First-principles data

Formula, Symmetry, Case, Functional, Remark, E_form [eV/atom], observed
layered hexagonal scandium(III) nitride, -, -, DFT-LDA, doubtful: it includes the strain energy of another functional's geometry, -2.17, ScN (Fm-3m): formation enthalpy -75 kcal/mol (298 K)
MnCo3, Pm-3m, -, r²SCAN+rVV10, -, 0.00, -
antiperovskite Mn3ZnC, -, ferromagnetically ordered, DFT (PBE), -, -0.03, -
TaWMo, P3m1, -, r2SCAN meta-GGA, doubtful: it includes the strain energy of another functional's geometry, 0.33, -
HgSO4, F-43m, -, PBE+D3(BJ), -, -0.86, "HgSO4 (Pmn21): formation enthalpy -707.4 kJ/mol (powder, standard thermochemical table)"
In6AlPAs6, Cm, -, vdW-DF-cx, doubtful: it includes the strain energy of another functional's geometry, -0.24, -
HgTiO2Cl2, Pmm2, -, PBE+D3(BJ), -, -1.62, -
MoRuNi2, Pmmm, -, revTPSS, doubtful: it includes the strain energy of another functional's geometry, 0.06, -
MgZnSi2O6, R3, -, DFT (PBE), -, -2.43, -
Ti3InN4, Pm-3m, -, MACE-MPA-0 (machine-learned potential), -, -1.06, -
Sb4Ga3AlN8, P3m1, -, DFT-LDA, doubtful: it includes the strain energy of another functional's geometry, -0.14, -
Ba2SbI, P3m1, -, PET-OMat-S (machine-learned potential), -, -1.40, -
SnGeO4, Cmmm, -, r2SCAN meta-GGA, -, -1.86, -
HAsO3 (arsenenic acid), R-3, -, PBE+D3, -, -0.69, -
LuGa3, Pm-3m, -, MACE-MPA-0 (machine-learned potential), -, -0.51, formation enthalpy -0.541 eV/atom (high-temperature direct synthesis calorimetry)
TaWMo2As4, P-6m2, -, SevenNet-l3i5 (machine-learned potential), -, 0.27, -
PbCuS2, P4/mmm, -, r2SCAN meta-GGA, -, -0.18, -
Cd2HfO4, Pbam, -, DFT (PBE), -, -2.02, -
Mg2Cl3Br, P3m1, -, DFT-LDA, -, -2.13, -
SnSb2O6, R3, -, DFT-LDA, doubtful: it includes the strain energy of another functional's geometry, -1.57, -
ScNi6Si6, P6/mmm, -, DFT (PBE), -, -0.57, -
Hf3ZrO8, C2/c, -, SCAN, doubtful: it includes the strain energy of another functional's geometry, -3.86, -
CdHgPbSe3, P-6, -, DFT (PBE), -, -0.11, -
W3MoSe4Te4, Pmm2, -, PET-MAD-S 1.6+D3(BJ) (machine-learned potential), -, -0.38, -